Compound  Space group  Case  Functional  Remark  Result  experiment
rhombohedral InBP₂  R3m, rhombohedral  P = 4.5 GPa  DFT-PBEsol  -  volumetric change -5.148 %  -
orthorhombic NiLa₄LiO₈  Cmmm, orthorhombic  -  PBE+U  -  maximum atom-resolved spin moment 1.020 Bohr magnetons  -
MnTe  P63/mmc  +1.5% biaxial strain in the (11-20) plane, other dimensions held  PBE+rVV10L  -  theoretical Eg 0.00 eV  MnTe (P63/mmc): band gap = 1.3 eV (roughly, an indirect gap, at liquid-helium temperature, on a bulk sample)
CuPt-ordered GaAlAs2  R3m  +3% uniaxial strain along [1-100], other dimensions held  PET-OMat-S (machine-learned potential)  without LO-TO splitting  highest phonon wavenumber at q = 0 (without LO–TO splitting) 341 1/cm  -
trigonal Zr₃SnGe₄  P3m1, trigonal  -  PET-MAD-S 1.6 (machine-learned potential)  without LO-TO splitting  highest phonon wavenumber at q = 0 (without LO–TO splitting) 267 1/cm  -
trigonal Ti₂ZrN₃  P3̄m1, trigonal  P = 7.5 GPa  DFT-PBEsol  -  volumetric change -2.481 %  -
trigonal Ga₂CO  P3m1, trigonal  -1% [112̄0] uniaxial strain  PET-OMat-S (machine-learned potential)  -  volume 12.7 Å³/atom  -
tetragonal NaKSe  P4/nmm, tetragonal  -  DFT (LDA)  -  volume 29.3 Å³/atom  NaKSe (Pnma): volume = 28.00 Å³/atom (diffraction)
GeHf2N4  P21/m  -  DFT (LDA)  doubtful  electron effective mass m* 0.46 m0  -
rhombohedral AlH₃  R3̄c, rhombohedral  -  DFT-PBEsol  without LO-TO splitting  highest phonon wavenumber at q = 0 (without LO–TO splitting) 1935 1/cm  -
Ni4GeSi3  R3  -  DFT-PBE  -  E_f -0.33 eV/atom  -
monoclinic Cu₅In₃O₄  C2, monoclinic  -1% (001) biaxial strain  DFT-PBEsol  -  volume 16.1 Å³/atom  -
FeB-type TiSi  Pnma  +2% biaxial strain in the (001) plane  DFT-PBEsol  -  longest Si–neighbour distance in the first coordination sphere 2.754 Å; strain perpendicular to the (001) plane -0.975 %  -
Al₂ZnSe₄  -  2D sheet  HSE06@PBE  -  theoretical minimum direct band gap 2.322 eV  -
trigonal GeBi₄Te₇  P3̄m1, trigonal  -1.5% [11̄00] uniaxial strain  GFN1-xTB (tight binding)  -  lowest zone-center optical phonon frequency (negative if imaginary) -151.2 1/cm  -
ReO3-type WO₃  -  -  DFT-PBE  without LO-TO splitting  highest phonon wavenumber at q = 0 (without LO–TO splitting) 549 1/cm  -